{"compound": "trigonal Mg2Al2S3Te2", "space_group": "No. 164", "method": "rVV10", "mean electron effective mass [electron masses]": 0.34}
{"compound": "L10 FePt", "space_group": "P4/mmm", "method": "hybrid DFT (HSE06)", "volume [Å³ per atom]": 14.2, "lab value": "volume 13.80 Å³/atom (diffraction)"}